DFT results

CoIrSi$_4$ (R$\bar{3}$m, #166) by DFT-PBEsol → formation energy -0.5 eV per atom
ZnSb$_2$ (Pna2$_1$, #33) by DFT-PBEsol → formation energy 0.0 eV per atom
YScAg$_2$Ge$_2$ (P3m1, #156) by DFT (LDA) → formation energy -0.7 eV per atom
Ge$_3$As$_4$ (Fd$\bar{3}$m, #227) by DFT (LDA) → formation energy 0.2 eV per atom
BeCdZn$_2$Se$_4$ (R3m, #160) by SevenNet-0 (machine-learned potential) → formation energy -0.7 eV per atom
CdZn$_3$STe$_3$ (Amm2, #38) by PET-OMat-S (machine-learned potential) → formation energy -0.5 eV per atom
BiRhF$_6$ (R$\bar{3}$, #148) by SevenNet-0 (machine-learned potential) → formation energy -1.9 eV per atom
Mg2CdZnTe2Se2 (Pmm2) by MACE-MPA-0+D3(BJ) (machine-learned potential) → formation energy -0.7 eV per atom
SrYGa (P4/nmm, #129) by MS-B86bl (remark: doubtful: it includes the strain energy of another functional's geometry) → formation energy -0.3 eV per atom
AgGa$_5$Te$_8$ (P$\bar{4}$2m, #111) by PBEsol+D3(BJ) (remark: doubtful: it includes the strain energy of another functional's geometry) → formation energy -0.2 eV per atom
AgIn$_3$ (P4/mmm, #123) by DFT-r2SCAN → formation energy 0.0 eV per atom
pyrophanite (manganese(II) titanate) by DFT-r2SCAN → formation energy -2.8 eV per atom [experimental value: formation enthalpy = -1350.7 kJ/mol (pyrophanite, 298 K)]
Na3AuTe2 (sodium gold telluride) (R-3c) by DFT-HSE06 (remark: doubtful: it includes the strain energy of another functional's geometry) → formation energy -0.9 eV per atom
PtPd2Li (P4/mmm) by DFT-PBEsol → formation energy -0.3 eV per atom
Ga$_3$AlBP$_5$ (Imm2, #44) by DFT-r2SCAN → formation energy -0.4 eV per atom
MoTe2 (P-6m2) by DFT (LDA) (remark: doubtful: it includes the strain energy of another functional's geometry) → formation energy -0.2 eV per atom [experimental value: MoTe2 (P21/m): formation enthalpy = -84 kJ/mol, or -0.2902 eV/atom (powder, 298.15 K, quoted from O'Hare and Hope)]